* Mn4N3 (space group I4/mmm), neutral nitrogen-site vacancy, N-rich growth conditions: r2SCAN meta-GGA formation energy E_f 0.73 eV
* Zr4RhGa (space group I422): r2SCAN meta-GGA average volume per atom 19.9 Å3/atom
* V2SiO5 (space group I41/amd): a search for hops corrected in HSE06 (with a learned potential, which alone relaxed some or all structures) lowest barrier to long-range interstitial Cu migration with the HSE06 hybrid functional 1.407 eV
* Mn3Pd9In3Al (space group Pm-3m): r2SCAN meta-GGA enthalpy of formation -0.60 eV atom⁻¹
* ScCd3 (space group P63/mmc): r2SCAN meta-GGA crystal density 7.52 g/cm^3, formation energy with respect to competing phases -26 meV atom⁻¹, energy of cohesion 2.05 eV atom⁻¹, density of states at the Fermi level 0.56 per eV per atom
* CrSb2 (space group C2/c): r2SCAN meta-GGA bulk modulus B 49 GPa [expt.: CrSb2 (I4/mcm): bulk modulus 77 GPa (synchrotron powder XRD in a diamond anvil cell)]
* TiTaSe (space group P4/nmm): r²SCAN+rVV10 average volume per atom 18.5 Å3/atom
* Ba2Pb(AsO4)2 (space group R-3m), (10-11) surface: r2SCAN meta-GGA specific surface energy 0.45 J m-2
* Ta2Te3 (space group C2/m), (20-1) surface: r²SCAN+D4 specific surface energy 0.14 J m-2
* SrB2S4 (space group P21/c): r²SCAN+rVV10 shear modulus 29 GPa, Young modulus 74 GPa
* ordered CaSe0.25S0.75 (space group Pm-3m): EOM-CCSD EOM-CCSD average energy of the F-centre absorption band 3.36 eV, photon energy hν of the lowest F-centre band component (EOM-CCSD) 3.36 eV, F-center band splitting (EOM-CCSD) 0.00 eV
* Sc2CoGa8 (space group P4/mmm), (112) slab, spin-restricted: r2SCAN meta-GGA work function φ 4.20 eV
* cubic perovskite KNbO3: r2SCAN meta-GGA shear modulus 125 GPa, Young modulus 310 GPa
* Cu2MgSiSeS3 (space group Pmn21): r2SCAN meta-GGA theoretical bandgap energy 1.95 eV
* cubic Laves phase LaAl2, (100) slab: r2SCAN meta-GGA specific surface energy 1.24 J m-2
* LaPt3As (space group P4/nmm): r²SCAN+rVV10 crystal density 13.91 g/cm^3, energy of cohesion 6.12 eV atom⁻¹, density of states at the Fermi level 0.36 per eV per atom
* MnGa2 (space group P4/mmm), (001) slab: RPBE H adsorption energy (RPBE) -0.12 eV, ΔE_OH* (RPBE) -0.23 eV, E_ads(H) − E_ads(OH) (RPBE) 0.10 eV
* Ni3Sn2Sb (space group Cmcm): r2SCAN meta-GGA enthalpy of formation -0.24 eV atom⁻¹
* Ba2CuIrO6 (space group I4/m): r2SCAN meta-GGA average volume per atom 13.3 Å3/atom
* layered antiperovskite Li7O2Br3: r2SCAN meta-GGA bulk modulus B 39 GPa
* L12 HfIr3: r2SCAN meta-GGA crystal density 20.52 g/cm^3, formation energy with respect to competing phases -140 meV atom⁻¹, energy of cohesion 7.80 eV atom⁻¹, density of states at the Fermi level 0.65 per eV per atom
* LaAl12 (space group I4/mmm): r2SCAN meta-GGA oxygen adsorption energy calculated with the r²SCAN functional -2.024 eV
* Zn8Te7Se (space group P-42m): r²SCAN+rVV10 enthalpy of formation -0.56 eV atom⁻¹
* (C4H4N2)(C2I2) (space group P-1): DD-r²SCANH with spin-orbit coupling difference between the lowest direct and fundamental band gaps (E_dir − Eg) in DD-r2SCANH 0.14 eV
* CaSc2O4 (space group Pnma), neutral scandium-site vacancy: r2SCAN meta-GGA change in net magnetic moment per vacancy 1 μB
* NaLaTiO4 (space group P4/nmm): r2SCAN meta-GGA shear modulus 55 GPa, Young modulus 144 GPa
* V3CSe (space group Cmcm), (010) slab: RPBE H adsorption energy (RPBE) -0.73 eV
* Pb16AuZr12Ti3O48 (space group P1), (010) slab: r2SCAN meta-GGA specific surface energy 1.08 J m-2
* Ti5TaC5 (space group C2/m): r2SCAN meta-GGA enthalpy of formation -0.94 eV atom⁻¹
* GaAlSb2 (space group P-4m2), interstitial H: the study of a defect (r²SCAN+rVV10, against HSE06's band edges) formation energy of the defect with the Fermi level at mid-gap, under growth conditions that favour it 1.79 eV
* Li9BaPd3 (space group C2/m): r2SCAN meta-GGA crystal density 3.59 g/cm^3, formation energy with respect to competing phases 18 meV atom⁻¹, energy of cohesion 2.44 eV atom⁻¹, density of states at the Fermi level 0.34 per eV per atom
* ordered Ta0.5Nb0.5O2 (space group C2/m), (001) slab: the study of adsorption in HSE06 (starting from r²SCAN's structures) adsorption energy E_ads of CO calculated with the HSE06 hybrid functional -0.84 eV